compound & space group & system & method & result & expt. \\
\hline
Rb2CaMgCl6 & P-3m1 & - & r2SCAN+rVV10 & E_f -2.43 eV/atom & - \\
DyFeNiSi₂ & I4̄m2, tetragonal & NSP calculation & r²SCAN & cell volume per atom 14.6 A^3/atom & - \\
Rb₂Te₂S & Cc, monoclinic & Hᵢ defect & the study of a defect (r2SCAN+rVV10, against HSE06's band edges) & defect formation energy (DFE) with E_F at the center of the band gap, under defect-favoring growth conditions 1.05 eV & - \\
β-manganese(IV) oxide & - & - & r2SCAN+U & largest site-resolved magnetic moment 2.52 μB; μ_0M_s 0.00 T; energetic preference for ferromagnetism over the lowest-lying alternative ordering -31 meV per magnetic atom & ordered moment 2.34 μB (rutile, for Mn, neutron scattering) \\